First-principles data

| Compound | Space group | Case | Functional | Remark | Result | experiment |
|---|---|---|---|---|---|---|
| Si₇C | No. 215 | - | PET-OMAD-S (machine-learned potential) | - | energy of mixing from C and Si in the Fd-3m structure 136.9 meV/atom | - |
| SrNiO₂ | No. 63 | - | DFT-PBEsol | - | density of states within about 0.2 eV of the Fermi level 0.413 states/eV per atom; spin polarisation near the Fermi level -35.38 %; largest spin moment on one atom 0.314 μB | - |
| Nb₂AlC MAX phase | No. 194 | Cd at the Al position (CdAl), at a (0001) biaxial strain of -0.75% (ordered structure's axes), site fraction 1/8 | DFT-PBE | - | lattice constant a 3.093 Å; lattice constant c 14.13 Å; mean distance from the doped site to its 12 nearest neighbours 3.015 Å; change in volume per atom 0.848 % | - |
| ordered InTe₀.₅Se₀.₅ | - | sheet | DFT-r2SCAN | doubtful | ionization potential 5.8 eV | - |
| AgAu | P4/mmm | - | DFT-PBE | - | volume 18 Å³/atom | - |
| ordered Ta₀.₅Nb₀.₅C | No. 187 | neutral Ta vacancy (VTa), simulation box of 32 atoms | DFT-PBEsol | - | mean outward shift of the defect site's first shell of neighbours 0.055 Å; largest shift of a host atom 0.108 Å | - |
| chalcopyrite CuInS₂ | - | - | DFT-r2SCAN | - | volume 21 Å³/atom | volume = 21.04 Å³/atom (diffraction) |
| Tl3GeF7 | P4/mbm | - | RPBE | doubtful: it includes the strain energy of another functional's geometry | formation energy -2.1 eV/atom | - |
| β-Ga₂O₃ | - | N at the O position (NO) (site 3 of 3), site fraction 1/18 | PBE+D3 | - | net spin moment of the cell 1 μB; largest spin moment on one atom 0.300 μB | - |
| ordered ZnSe₀.₅Te₀.₅ | No. 3 | - | DFT-PBEsol | - | lattice constant a 7.112 Å; lattice constant b 4.107 Å; lattice constant c 9.272 Å | - |
| NaMnP | No. 129 | S at the P position (SP), S doping level: 12.5% | DFT-PBE | - | lattice constant a 3.746 Å; lattice constant c 7.101 Å; mean distance from the doped site to its 4 nearest neighbours 2.292 Å; change in volume per atom -0.245 % | - |
| SnGe₃Si₂N₈ | No. 160 | neutral Sn on the Si site (SnSi) (4-fold site), simulation box of 28 atoms | DFT-r2SCAN | - | calculated widest gap near the Fermi level 2.887 eV; calculated gap between filled and empty levels 2.887 eV | - |
| PaBr₄ | No. 141 | neutral Pa vacancy (VPa), supercell size: 30 atoms, chemical potential limit: Br-rich | MACE-MPA-0 (machine-learned potential) | - | formation energy -4.9 eV | - |
| CdHgSTe | No. 8 | - | r²SCAN+D4 | - | volume 30 Å³/atom | - |
| ordered Ge₀.₂₅Si₀.₇₅ | No. 156 | neutral Ge on the Si site (GeSi) (site 6 of 9), simulation box of 36 atoms | DFT-PBE | - | mean outward shift of the defect site's first shell of neighbours 0.044 Å; largest shift of a host atom 0.049 Å | - |
| AuLi₃ | No. 225 | Ni at the Au position (NiAu), site fraction 1/8 | DFT-r2SCAN | doubtful: it includes the strain energy of another functional's geometry | substitution energy 2.2 eV | - |